La3YO [Pm-3m] | LDA | average volume per atom 26 Å^3/atom
ordered YSc0.5In0.5N2 [P4/mmm] | r²SCAN (remark: without LO-TO splitting) | highest Γ-point phonon frequency 502 1/cm
In5N2As3 [R3m], external pressure of 3 GPa | HSE06 | theoretical energy gap 0.0 eV
GaAl2NP2 [P3m1], +1% biaxial strain in the (0001) plane | r²SCAN | average volume per atom 17 Å^3/atom
AgCNS [Pnnm], -1.5% biaxial strain parallel to (001) | MACE-MPA-0 (machine-learned potential) | lowest ω_opt(Γ) (< 0 if imaginary) 20.03 1/cm
ordered Mg0.25Hg0.25Zn0.25Cd0.25Te [Cm] | r²SCAN | harmonic average of the effective mass of holes over crystal directions 0.256 m0 | frequency of the highest optical mode at Γ in the computed cell 256.2 1/cm | ΔH_mix relative to MgHgZn2Te4 (Cm) and MgHgCd2Te4 (Cm) 5.735 meV per atom
ordered Sn0.6Ge0.2Si0.2 [R3m], sheared by +5.4% between the [1-100] and [0001] axes | r²SCAN | lowest ω_opt(Γ) (< 0 if imaginary) 30.14 1/cm
K2BaSnI6 [R3], -0.8% [11-20] uniaxial strain | HSE06 | lowest ω_opt(Γ) (< 0 if imaginary) 29.08 1/cm
AuNi7 [Fm-3m] | HSE06 | mean density of states in a window of roughly ±0.2 eV centred on E_F 0.213 states/eV per atom | spin polarization ratio near the Fermi energy 16.27 % | largest on-site spin moment 1.188 μB
YScCu2O2Te2 [P4mm] | HSE06 | theoretical energy gap 1.2 eV
Zr3Nb2WN6 [P3m1] | HSE06 | theoretical energy gap 0.0 eV
Pb3SnSSe3 [Cm] | vdW-DF3-opt1 (remark: doubtful: it includes the strain energy of another functional's geometry) | ΔE_f -0.6 eV per atom
Sn2AsI [R-3m] | LDA | mean density of states in a window of roughly ±0.2 eV centred on E_F 0.130 states/eV per atom
ZrAuCu4 [F-43m] | HISS | lowest ω_opt(Γ) (< 0 if imaginary) 107.8 1/cm
Cu3Sb [I4/mmm] | PBEsol | phonon-limited basal-plane resistivity at room temperature 9.512 uOhm cm | phonon contribution to the c-axis resistivity at room temperature 10.01 uOhm cm | electron-phonon coupling constant λ 0.485 | electron mean free path at room temperature 8.903 nm
ordered Mg0.5Zn0.5O [P-4m2], +2% uniaxial deformation along [001], cell otherwise fixed | r²SCAN | theoretical minimum direct energy gap 2.436 eV; vs experiment: Mg0.5Zn0.5O (alloy, P63mc): band gap 4.5 eV (film)